Calculated properties

orthorhombic Nb2Pd3S8 in Pbam, orthorhombic by r2SCAN → hole conductivity effective mass (directional harmonic mean) 0.777 m0
cubic MoTi in Pm-3m, cubic, in the unit cell of WMo by LDA → DOS within ~0.2 eV of EF 1.656 states/eV per atom, Fermi velocity averaged over the Fermi surface 4.333 10⁵ m/s
monoclinic SnGeSi4N8 in Pm, monoclinic, (001)-plane biaxial strain: +3% by HSE06@PBE → calculated lowest direct bandgap 4.028 eV
tetradymite-type Sb2SeTe2 by PET-OMAD-S+D3(BJ) (machine-learned potential) → V/N 28 Å³ per atom [lab value: volume = 30.32 Å³/atom (302 K, diffraction)]
orthorhombic InGa2P2As in Imm2, orthorhombic by PBE → calculated band gap 0.8 eV
tetragonal SnNbBa2O6 in P4/mmm, tetragonal by BLYP (remark: doubtful) → DOS within ~0.2 eV of EF 0.100 states/eV per atom
Li2Fe3B in P4332 by PBE → V/N 11 Å³ per atom
CuAu-ordered GaSb0.5As0.5, (100) in-plane biaxial strain of +2.25%, no out-of-plane cell relaxation by PET-OMAD-S+D3(BJ) (machine-learned potential) → lowest optical-branch frequency at the BZ center (negative for an imaginary mode) 68.26 cm^-1
ordered Ta2Se0.5S0.5, two-dimensional crystal by SCAN (remark: doubtful) → E_vac − EF 3.8 eV
monoclinic AlGa2BN4 in Pm, monoclinic by r2SCAN → V/N 10 Å³ per atom
trigonal ordered WS0.75Se1.25 in P3m1, trigonal, (0001) in-plane biaxial strain of +2%, no out-of-plane cell relaxation by LDA → calculated band gap 0.5 eV
L12 ScGa3 in Pm-3m by SCAN (remark: doubtful) → Fermi velocity averaged over the Fermi surface 7.338 10⁵ m/s
tetragonal HgCd2SSe2 in I-4m2, tetragonal by PBE0 → calculated band gap 1.6 eV
LuTaO4 in P2/c, -0.75% uniaxial strain along [100] by PBE → mean ε_trans 0.359 %
trigonal Pb2Cd4S3Se3 in P3m1, trigonal by PBE+D3(BJ) (remark: doubtful: it includes the strain energy of another functional's geometry) → E_f -0.5 eV atom⁻¹
rhombohedral Co3FeTe8 in R-3, rhombohedral by PBE → V/N 21 Å³ per atom
TaSi5C6 in P31m by GFN1-xTB (tight binding) (remark: without LO-TO splitting) → highest phonon wavenumber at q = 0 (without LO–TO splitting) 742 cm^-1
tetragonal NiPt2Fe in P4/mmm, tetragonal, -1.2% axial strain in the [001] direction by PBE → V/N 14 Å³ per atom
trigonal Ga6P5As in P3m1, trigonal, (0001)-plane biaxial strain: +2% by r2SCAN → calculated band gap 1.0 eV
monoclinic AgLaSTe in P2_1/c, monoclinic by PBE → V/N 26 Å³ per atom
SrPbSn2O6 in P4/mmm by SevenNet-0 (machine-learned potential) (remark: without LO-TO splitting) → highest phonon wavenumber at q = 0 (without LO–TO splitting) 696 cm^-1
cubic NaTaO3 in Pm-3m, +3% biaxial strain in the (001) plane by GW (G₀W₀@PBE) → calculated lowest direct bandgap 4.162 eV [lab value: unstrained NaTaO3 (orthorhombic, Pnma): band gap = 4.1 eV (direct)]
cubic cobalt orthosilicate in Fd-3m, cubic, (001)-plane biaxial strain: +3% by AM05+U → net magnetization 0.9 μB per atom
orthorhombic TaHfSi2 in Pmmm, orthorhombic by r2SCAN → V/N 16 Å³ per atom